{"compound": "diyttrium carbide", "space_group": "R-3m", "system": "+1.5% [0001] uniaxial strain", "method": "PBEsol", "lowest zone-center optical phonon frequency (negative if imaginary) [cm⁻¹]": 134.6, "phonon resistivity ρ_ph perpendicular to c at T = 300 K [micro-ohm cm]": 35.84, "ρ_ph(300 K) along c [micro-ohm cm]": 105.7, "λ_ep": 0.285, "electron mean free path at 300 K [nm]": 4.558, "lab value": "unstrained Y2C (R-3m): resistivity 217 μΩ cm (polycrystal, 300 K)"}